Computed values

Ta6NiPt (space group Pm-3)
functional: DFT-HSE06
volume: 16.7 Å³/atom

tetragonal AlAs (space group P4<sub>2</sub>/mnm), -3.6% uniaxial deformation along [110]
functional: GFN1-xTB (tight binding)
volume: 22.7 Å³/atom
measured: unstrained AlAs (F-43m): volume = 22.67 Å³/atom (diffraction)

hexagonal PbLiN (space group P6<sub>3</sub>mc)
functional: MACE-MPA-0 (machine-learned potential)
remark: doubtful: it relaxed to a cell whose proportions differ from the given one's by over 8%
volume: 16.8 Å³/atom

hexagonal ZrSiO<sub>4</sub> (space group P6<sub>3</sub>mc)
functional: GAM
volume: 23.3 Å³/atom
measured: ZrSiO4 (I41/amd): volume = 10.95 Å³/atom (diffraction)

rhombohedral BiAlZn<sub>2</sub>O<sub>6</sub> (space group R3)
functional: MS-PBEl
volume: 11.2 Å³/atom

cubic Ru<sub>3</sub>HfB (space group Pm-3m)
functional: DFT-PBEsol
volume: 13.5 Å³/atom

GeSi6C (space group P3m1), +0.5% biaxial strain in the (0001) plane
functional: DFT-PBEsol
volume: 18.0 Å³/atom

orthorhombic Ga<sub>2</sub>SSe<sub>2</sub> (space group Imm2)
functional: DFT-r2SCAN
volume: 24.3 Å³/atom

tetragonal AgIrBa<sub>2</sub>N (space group P4/mmm)
functional: r2SCAN-L
volume: 25.6 Å³/atom

rock salt CaO (space group Fm-3m)
functional: r2SCAN+D3(BJ)
volume: 13.6 Å³/atom
measured: volume = 13.92 Å³/atom (300 K, diffraction)

monoclinic Pd<sub>2</sub>CdCa<sub>2</sub> (space group C2/m)
functional: DFT-HSE06
volume: 23.2 Å³/atom

cubic ordered In<sub>0.75</sub>Ga<sub>0.25</sub>N (space group P-43m)
functional: MACE-MPA-0 (machine-learned potential)
volume: 14.9 Å³/atom

cubic PdCu<sub>4</sub>Au (space group F-43m)
functional: TM
volume: 12.8 Å³/atom

tetragonal Ag<sub>2</sub>MgSc<sub>3</sub> (space group P4/mmm)
functional: HISS
volume: 21.4 Å³/atom

rhombohedral Ca<sub>2</sub>NBr (space group R-3m)
functional: PET-OMAD-S (machine-learned potential)
volume: 19.8 Å³/atom

CsNaCdSe2 (space group I-4m2)
functional: SCAN+rVV10
volume: 30.1 Å³/atom

tetragonal PtTa<sub>2</sub>W (space group P4/mmm)
functional: DFT-PBEsol
volume: 16.4 Å³/atom

tetragonal Ru<sub>2</sub>YP<sub>2</sub> (space group I4/mmm)
functional: DFT-PBEsol
volume: 15.2 Å³/atom

Zn3SeTe2 (space group Pmm2)
functional: rev-vdW-DF2
volume: 27.4 Å³/atom

Ca2AuCuP2 (space group P-6m2), -0.5% biaxial strain in the (10-10) plane
functional: SevenNet-0 (machine-learned potential)
volume: 19.9 Å³/atom

Au2Ge2BiSb (space group Pm)
functional: DFT-HSE06
volume: 22.7 Å³/atom

rhombohedral ordered In<sub>0.6</sub>Al<sub>0.4</sub>As<sub>0.2</sub>Sb<sub>0.8</sub> (space group R3m), pressurized to 1 GPa
functional: HSE12
volume: 30.6 Å³/atom

beta-Sn, (100) plane strained biaxially by +1.6%
functional: LAK
volume: 30.6 Å³/atom
measured: unstrained Sn (I41/amd): volume = 27.05 Å³/atom (diffraction)

TiTaGe (space group I4/mmm)
functional: OFR2
volume: 16.8 Å³/atom